With r2SCAN, we obtain for V2ZnSi3 (C2) a net moment of 0.01 μB/atom.

Calculations on Ba2Sr2MnFeTa2O12 (P-4m2) with r2SCAN yield a net moment of 0.00 μB/atom.

Calculations on SrTcO3 (Cmc21) with r2SCAN yield a net moment of 0.00 μB/atom.

Calculations on VW4Si3 (I4/mcm) with r2SCAN yield a net moment of 0.00 μB/atom.

With r2SCAN, we obtain for NaSr3Ti2V2N8 (P4mm) a net moment of 0.00 μB/atom.

Calculations on BiScSe3 (P63/mmc) with r²SCAN+rVV10 yield a net moment of 0.00 μB/atom.

With r2SCAN, we obtain for CaGa5Si3 (P4/nmm) a net moment of 0.00 μB/atom.

With r2SCAN, we obtain for Sr6ZrSe8 (Fm-3m) a net moment of 0.00 μB/atom.

Calculations on Mg2Cr3VTe8 (R-3m) with r²SCAN+rVV10 yield a net moment of 0.79 μB/atom.

Calculations on PrCoO3 (Cmcm) with r²SCAN+U (remark: 4f moments left out) yield a net moment of 0.00 μB/atom.

With r²SCAN+rVV10, we obtain for SnSe (R-3m) a net moment of 0.00 μB/atom.

With r2SCAN, we obtain for FeNi (Pmma) a net moment of 1.80 μB/atom. Experimentally, FeNi (alloy, Fm-3m) has a saturation moment per atom of 1.64 μB (magnetic induction).